DFT results

At the r2SCAN meta-GGA level, rhombohedral CaGeTe$_{2}$ (R-3m, rhombohedral) shows a lattice constant a of 4.374 angstrom, a lattice constant c of 21.72 angstrom, a density of 5.094 g/cm³ and an average nearest-neighbor distance ⟨d$_{NN}$⟩ of 3.073 angstrom.

At the r2SCAN meta-GGA level, tetragonal silicon carbide (P4$_{2}$/mnm, tetragonal) shows a lattice constant a of 5.287 angstrom, a lattice constant c of 3.075 angstrom, a density of 3.098 g/cm³, an average nearest-neighbor distance ⟨d$_{NN}$⟩ of 1.859 angstrom, a shortest C–X distance (X in the first shell) of 1.859 angstrom and a first-shell C bond distance (max.) of 1.906 angstrom. Experiment gives SiC (6H + 15R) a density of 3.22 g/cm³ (ceramic, hot-pressed, Archimedes water immersion).

At the r2SCAN meta-GGA level, trigonal Rb$_{2}$LiRhBr$_{6}$ (P-3m1, trigonal) shows a lattice constant a of 7.380 angstrom, a lattice constant c of 6.430 angstrom, a density of 4.162 g/cm³, an average nearest-neighbor distance ⟨d$_{NN}$⟩ of 2.746 angstrom, a shortest Rb–X distance (X in the first shell) of 3.607 angstrom and a first-shell Rb bond distance (max.) of 3.692 angstrom.

At the r²SCAN+D3(BJ) level, triclinic CuAgAl$_{2}$C$_{2}$O$_{2}$Cl$_{8}$ (P1, triclinic) (uniaxially strained by -1.5% along [010]) shows a lattice constant a of 6.921 angstrom, a unit cell dimension b of 6.872 angstrom, a lattice constant c of 8.516 angstrom, a density of 2.497 g/cm³, an average nearest-neighbor distance ⟨d$_{NN}$⟩ of 1.862 angstrom and a shortest O–X distance (X in the first shell) of 1.124 angstrom.

At the r2SCAN meta-GGA level, trigonal YAlN$_{2}$ (P3m1, trigonal) (uniaxially strained by -3% along [1-100]) shows a lattice constant a of 3.395 angstrom, a lattice constant c of 5.535 angstrom, a density of 4.243 g/cm³, an average nearest-neighbor distance ⟨d$_{NN}$⟩ of 1.963 angstrom, a shortest Al–X distance (X in the first shell) of 1.852 angstrom and a first-shell Al bond distance (max.) of 2.065 angstrom.

According to r2SCAN meta-GGA, Mg4GeSe3S2 (Cm) has a lattice constant a of 12.08 angstrom, a unit cell dimension b of 5.440 angstrom, a lattice constant c of 8.544 angstrom, a density of 3.937 g/cm³, an average nearest-neighbor distance ⟨d$_{NN}$⟩ of 2.639 angstrom and a β angle of the conventional unit cell of 135.0 degrees.

At the r2SCAN meta-GGA level, tetragonal B$_{2}$NP (I-42d, tetragonal) (ε$_{biax}$ = -2.4% in the (001) plane) shows a lattice constant a of 4.017 angstrom, a lattice constant c of 8.215 angstrom, a density of 3.338 g/cm³, an average nearest-neighbor distance ⟨d$_{NN}$⟩ of 1.694 angstrom, a shortest N–X distance (X in the first shell) of 1.625 angstrom and a first-shell N bond distance (max.) of 1.625 angstrom.

According to r2SCAN meta-GGA, tetragonal VPt$_{5}$ (P4/mmm, tetragonal) has a lattice constant a of 2.735 angstrom, a lattice constant c of 11.93 angstrom, a density of 19.10 g/cm³ and an average nearest-neighbor distance ⟨d$_{NN}$⟩ of 2.693 angstrom.

At the r2SCAN meta-GGA level, trigonal RuCoPbO$_{6}$ (P312, trigonal) (P = 8 GPa) shows a lattice constant a of 4.948 angstrom, a lattice constant c of 4.550 angstrom, a density of 7.971 g/cm³, an average nearest-neighbor distance ⟨d$_{NN}$⟩ of 1.905 angstrom, a shortest Co–X distance (X in the first shell) of 1.863 angstrom and a first-shell Co bond distance (max.) of 1.863 angstrom.

At the GGA-PBEsol level, cubic Mg$_{3}$La (Fm-3m, cubic) shows a lattice constant a of 7.426 angstrom, a density of 3.436 g/cm³ and an average nearest-neighbor distance ⟨d$_{NN}$⟩ of 3.215 angstrom. Measurements on it find a = 7.495 Å (cubic).

At the HSE06+D3 level, rhombohedral TaS$_{2}$H (R3m, rhombohedral) shows a lattice constant a of 3.305 angstrom, a lattice constant c of 19.17 angstrom, a density of 6.759 g/cm³ and an average nearest-neighbor distance ⟨d$_{NN}$⟩ of 2.204 angstrom.

According to r2SCAN meta-GGA, In2Ga2As3Sb (P3m1) (at 1.5 GPa) has a lattice constant a of 4.190 angstrom, a lattice constant c of 13.96 angstrom, a density of 5.601 g/cm³, an average nearest-neighbor distance ⟨d$_{NN}$⟩ of 2.535 angstrom, a shortest In–X distance (X in the first shell) of 2.594 angstrom and a first-shell In bond distance (max.) of 2.793 angstrom.

According to r2SCAN meta-GGA, tetragonal CuInSn (P4/nmm, tetragonal) has a lattice constant a of 4.485 angstrom, a lattice constant c of 6.388 angstrom, a density of 7.678 g/cm³ and an average nearest-neighbor distance ⟨d$_{NN}$⟩ of 2.750 angstrom.

At the r2SCAN meta-GGA level, HfTi4NbN6 (P4/mmm) shows a lattice constant a of 3.062 angstrom, a lattice constant c of 12.97 angstrom, a density of 7.466 g/cm³ and an average nearest-neighbor distance ⟨d$_{NN}$⟩ of 2.100 angstrom.

According to r2SCAN meta-GGA, Hf4BN3 (Pm-3m) has a lattice constant a of 4.591 angstrom, a density of 13.16 g/cm³ and an average nearest-neighbor distance ⟨d$_{NN}$⟩ of 2.296 angstrom.

At the r2SCAN meta-GGA level, rhombohedral HgRhF$_{6}$ (R-3, rhombohedral) shows a lattice constant a of 5.147 angstrom, a lattice constant c of 14.64 angstrom, a density of 6.193 g/cm³ and an average nearest-neighbor distance ⟨d$_{NN}$⟩ of 1.965 angstrom. As measured, it has a = 5.133 Å (LiSbF6 type).

According to r2SCAN meta-GGA, MgHf2C (P63/mmc) has a lattice constant a of 3.279 angstrom, a lattice constant c of 15.66 angstrom, a density of 8.959 g/cm³, an average nearest-neighbor distance ⟨d$_{NN}$⟩ of 2.515 angstrom and a shortest Mg–X distance (X any atom) of 3.279 angstrom.

According to r2SCAN meta-GGA, TiNbCu2Si4 (P4mm) has a lattice constant a of 3.564 angstrom, a lattice constant c of 8.677 angstrom, a density of 5.728 g/cm³ and an average nearest-neighbor distance ⟨d$_{NN}$⟩ of 2.485 angstrom.

At the r2SCAN meta-GGA level, hexagonal lithium niobite (P6$_{3}$/mmc, hexagonal) shows a lattice constant a of 2.903 angstrom, a lattice constant c of 10.42 angstrom, a density of 5.760 g/cm³ and an average nearest-neighbor distance ⟨d$_{NN}$⟩ of 2.116 angstrom. In experiments on LiNbO2 (P63/mmc), a = 2.921, c = 10.459 Å (diffraction).

At the r2SCAN meta-GGA level, monoclinic Lu$_{2}$BiAsO$_{8}$ (C2, monoclinic) (ε$_{biax}$ = +2.4% in the (001) plane) shows a lattice constant a of 7.379 angstrom and a unit cell dimension b of 11.30 angstrom.

According to HSE06 hybrid DFT, cubic VMnAl$_{2}$ (F-43m, cubic) has a lattice constant a of 5.845 angstrom, a density of 5.316 g/cm³, an average nearest-neighbor distance ⟨d$_{NN}$⟩ of 2.531 angstrom, a shortest V–X distance (X in the first shell) of 2.531 angstrom and a first-shell V bond distance (max.) of 2.531 angstrom.

At the r2SCAN meta-GGA level, rhombohedral Ba$_{2}$AuP (R-3m, rhombohedral) shows a lattice constant a of 4.705 angstrom, a lattice constant c of 22.98 angstrom, a density of 5.682 g/cm³ and an average nearest-neighbor distance ⟨d$_{NN}$⟩ of 3.262 angstrom.

At the r2SCAN meta-GGA level, beta-zirconium molybdate (uniaxially strained by -0.75% along [001]) shows a lattice constant a of 11.48 angstrom, a unit cell dimension b of 7.923 angstrom, a lattice constant c of 7.424 angstrom, a density of 4.767 g/cm³, an average nearest-neighbor distance ⟨d$_{NN}$⟩ of 1.828 angstrom and a shortest Zr–X distance (X in the first shell) of 2.132 angstrom. Experiment gives ZrMo2O8 (C2/c) a = 11.424, b = 7.93, c = 7.461 Å (single crystal, 293 K, single-crystal X-ray diffraction, on the paper's own axes). Experiment gives unstrained ZrMo2O8 (monoclinic, C2/c) a density of 4.771 g/cm³ (powder, X-ray density, X-ray diffraction).

At the GGA-PBEsol level, orthorhombic CaCrOS (Cmc2$_{1}$, orthorhombic) shows a lattice constant a of 3.683 angstrom, a unit cell dimension b of 6.358 angstrom, a lattice constant c of 11.15 angstrom, a density of 3.563 g/cm³ and an average nearest-neighbor distance ⟨d$_{NN}$⟩ of 2.071 angstrom.

According to r2SCAN meta-GGA, rutile iridium dioxide (uniaxially strained by +3% along [001]) has a lattice constant a of 4.446 angstrom, a lattice constant c of 3.257 angstrom, a density of 11.57 g/cm³, an average nearest-neighbor distance ⟨d$_{NN}$⟩ of 1.957 angstrom, a shortest Ir–X distance (X in the first shell) of 1.957 angstrom and a first-shell Ir bond distance (max.) of 2.015 angstrom. In experiments on unstrained IrO2 (rutile, P42/mnm), a = 4.49, c = 3.14 Å. In experiments on unstrained IrO2 (tetragonal, P42/mnm), the density is 11.66 g/cm³.

According to r2SCAN meta-GGA, orthorhombic ordered Ba$_{0.5}$Sr$_{0.5}$PtGe$_{3}$ (Amm2, orthorhombic) (remark: doubtful: the k-mesh, or the interpolation on it, may be too coarse) has a lattice constant a of 6.430 angstrom and a unit cell dimension b of 6.471 angstrom.

According to HSE06 hybrid DFT, monoclinic KLi$_{2}$LaAs$_{2}$ (C2/m, monoclinic) has a lattice constant a of 7.700 angstrom, a unit cell dimension b of 4.447 angstrom, a lattice constant c of 8.663 angstrom, a density of 3.826 g/cm³, an average nearest-neighbor distance ⟨d$_{NN}$⟩ of 2.812 angstrom and a mean nearest-neighbour (NN) distance of lanthanum for a coordination number of 12 of 3.233 angstrom.

At the r2SCAN meta-GGA level, tetragonal Rb$_{2}$SeBr$_{4}$ (I4/mmm, tetragonal) (ε$_{biax}$ = +2% in the (110) plane) shows a lattice constant a of 7.710 angstrom, a lattice constant c of 9.287 angstrom, a density of 3.428 g/cm³, an average nearest-neighbor distance ⟨d$_{NN}$⟩ of 2.885 angstrom, a shortest Se–X distance (X in the first shell) of 2.620 angstrom and a first-shell Se bond distance (max.) of 2.622 angstrom.

At the GGA-PBEsol level, tetragonal palladium monosilicide (P4/nmm, tetragonal) shows a lattice constant a of 3.341 angstrom, a lattice constant c of 5.002 angstrom, a density of 8.001 g/cm³ and an average nearest-neighbor distance ⟨d$_{NN}$⟩ of 2.461 angstrom. Measurements on PdSi (MnP type, Pnma) find a density of 7.693 g/cm³ (X-ray density).

According to r2SCAN meta-GGA, w-aluminum nitride (uniaxially strained by +2% along [0001]) has a lattice constant a of 3.094 angstrom, a lattice constant c of 5.075 angstrom, a density of 3.236 g/cm³, an average nearest-neighbor distance ⟨d$_{NN}$⟩ of 1.891 angstrom, a shortest N–X distance (X in the first shell) of 1.891 angstrom and a first-shell N bond distance (max.) of 1.917 angstrom. Experimentally, unstrained AlN (2H, P63mc) has a density of 3.26 g/cm³. Experimentally, unstrained AlN (P63mc) has a = 3.11, c = 4.982 Å (fully relaxed).

At the r2SCAN meta-GGA level, trigonal ordered Cd$_{0.5}$Hg$_{0.5}$Se$_{0.5}$Te$_{0.5}$ (P3m1, trigonal) shows a lattice constant a of 4.502 angstrom, a lattice constant c of 14.70 angstrom, a density of 6.688 g/cm³ and an average nearest-neighbor distance ⟨d$_{NN}$⟩ of 2.728 angstrom.

According to r2SCAN meta-GGA, monoclinic ordered Sc$_{0.25}$In$_{0.25}$Al$_{0.5}$N (C2/m, monoclinic) (ε$_{biax}$ = +0.8% in the (100) plane) has a lattice constant a of 10.19 angstrom, a unit cell dimension b of 3.088 angstrom, a lattice constant c of 5.302 angstrom, a density of 5.452 g/cm³, an average nearest-neighbor distance ⟨d$_{NN}$⟩ of 2.120 angstrom and a shortest In–X distance (X in the first shell) of 2.265 angstrom.